Computed values

Formula	Symmetry	System	expt.	Theory	Remark	E_vac − E_VBM (DD-RSH-CAM) [eV]	E_vac − E_CBM (DD-RSH-CAM) [eV]
tetragonal BaO2(001) surface	-	against: CdTe	-	DD-RSH-CAM, as a correction to r2SCAN+rVV10	-	6.68	1.02
SnBrF	P4/nmm	(100) surface, atoms: as cut	-	DD-RSH-CAM, as a correction to r2SCAN+rVV10	-	6.65	3.41
Ba2Sr(PO4)2(0001) surface	R-3m	-	-	DD-RSH-CAM, as a correction to r2SCAN	-	6.11	-3.16
GaAl3O6	R-3	(0001) surface	-	DD-RSH-CAM, as a correction to r2SCAN	from the mean of two faces 0.5 eV apart	8.69	-0.03
Mg2NCl(10-14) surface	R-3m	-	-	DD-RSH-CAM, as a correction to r2SCAN	-	5.99	1.44
orthorhombic CaZrO3	Pnma	(010) surface	-	DD-RSH-CAM, as a correction to r2SCAN	from the mean of two faces 1.3 eV apart; about 1.2 eV more on a face of like energy	7.11	0.13
calcium zinc arsenide CaZn2As2	P-3m1	(10-11) facet	-	DD-RSH-CAM, as a correction to r2SCAN+rVV10	about 0.4 eV more on a face of like energy	4.02	2.70
MgSnAsP(001) surface	I2_12_12_1	-	-	DD-RSH-CAM, as a correction to r2SCAN+rVV10	-	5.74	3.69
CuAlTeS(010) surface	Cc	-	-	DD-RSH-CAM, as a correction to r2SCAN+rVV10	-	6.24	3.32
magnesium zinc oxide MgZn7O8	P3m1	(10-10) facet	-	DD-RSH-CAM, as a correction to r2SCAN	-	8.11	3.77
rutile SnO2(110) surface	P4_2/mnm	-	SnO2 (rutile, P42/mnm): ionisation energy = 8.5 eV, electron affinity = 4.5 eV (approximate, from conduction band minimum versus vacuum)	DD-RSH-CAM, as a correction to r2SCAN	-	10.24	6.10
MgGa2GeN4(110) surface	I-42m	-	-	DD-RSH-CAM, as a correction to r2SCAN	from the mean of two faces 0.9 eV apart	6.82	2.92